First-principles data

Calculations on HfNiCuAl in F-43m with PBEsol (remark: without LO-TO splitting) yield a top optical phonon of 274 cm⁻¹.

Calculations on GaAl3B2Sb6 in P3m1 with PBEsol yield a volume of 25 Å³ per atom.

With LDA, we obtain for NiAs-type CrSe in P63/mmc (remark: not the ground state) a volume of 16 Å³ per atom. Experimentally, it has a volume of 17.97 Å³/atom (diffraction).

With HSE06, we obtain for Lu3Bi2SbO6 in C2/m an energy of formation of -2.4 eV per atom.

With PBEsol, we obtain for HfTi2Fe6Sn3 in Immm a theoretical band gap of 0.0 eV.

Calculations on CsRbNaIrCl6 in F-43m with PBEsol yield a static permittivity of 8.

With HSE06+D3(BJ), we obtain for Ga8TeSe7 in P3m1 (-0.75% uniaxial strain parallel to [11-20]) a theoretical smallest direct gap of 1.434 eV.

With HSE06, we obtain for Co2Al2Si in P-3m1 (-2% uniaxial strain parallel to [0001]) a density of states within about 0.2 eV of the Fermi level of 0.431 states/eV per atom, an energy relative to the unstrained cell of 4.214 meV/atom and a uniaxial stress, positive in tension of -5.751 GPa.

With PBEsol, we obtain for Pb3SnS3Se in R3m a lowest optical phonon at the zone centre (negative if imaginary) of 35.11 cm⁻¹.

Calculations on CdI2-type SiS2 in P-3m1 (+1% uniaxial strain along [11-20], other dimensions held) with ωB97X yield a theoretical smallest direct gap of 7.539 eV.

Calculations on Ti3Sn in Pm-3m (+0.5% uniaxial strain parallel to [111]) with HSEsol yield a volume of 17 Å³ per atom.

Calculations on CuAg2Al in I4/mmm with PBEsol yield a volume of 15 Å³ per atom.

With PBEsol, we obtain for Ti2MoAlC2 in P3m1 (remark: without LO-TO splitting) a top optical phonon of 686 cm⁻¹.

With r²SCAN, we obtain for MgZn4SeTe4 in R3m (pressure: 1 GPa) (remark: without LO-TO splitting) a top optical phonon of 304 cm⁻¹.

Calculations on Mg2CdZn3O6 in P3m1 (+1.6% biaxial strain in the (10-10) plane, other dimensions held) with PBEsol (remark: doubtful) yield a mean electronic relative permittivity of 4.946 and a long-wavelength refractive index (mean over directions) of 2.224.

With r²SCAN, we obtain for Sn3PbO6 in R3 (remark: doubtful) a mean electron mass of 2.79 electron masses.